We ran r2SCAN+rVV10 on α-ZnP2 (P43212) and found that its V/N is 19 Å³/atom. Measurements on ZnP2 (P43212) find a volume of 19.82 Å³/atom (diffraction). When trigonal GST147 (ISPIN = 1) is calculated with r2SCAN+rVV10, the V/N is 32 Å³/atom. When orthorhombic lead bismuth niobate is calculated with HSE06, the V/N is 14 Å³/atom. As measured, PbBi2Nb2O9 (Cmc21) has a volume of 13.79 Å³/atom (diffraction). When Al₂Pd₅Pr (I4/mmm) is calculated with r2SCAN, the V/N is 16 Å³/atom. When Al₄F₃HO₉Si₂ (Pc) is calculated with r2SCAN, the V/N is 9 Å³/atom. When nickel metasilicate (C2/c) is calculated with r2SCAN, the V/N is 11 Å³/atom. We ran r2SCAN on AgY₃ (Pnma) and found that its V/N is 29 Å³/atom. We ran r2SCAN on Hf₄N₈Sc₃ (C2/m) and found that its V/N is 12 Å³/atom. We ran r2SCAN+U on CaCu₃O₄ (Pm3̄n) and found that its V/N is 11 Å³/atom. When Pd5Te (C2/m) is calculated with r2SCAN, the V/N is 16 Å³/atom. When Sr4GeN4 (C2/c) is calculated with r2SCAN, the V/N is 18 Å³/atom. We ran r2SCAN+rVV10 on ZrAsTe (P4/nmm) and found that its V/N is 22 Å³/atom.